[HSE06] KLiSe (Pnma): cell volume per atom = 26.5 Å³/atom; vs expt.: KLiSe (P4/nmm): volume 24.62 Å³/atom (diffraction)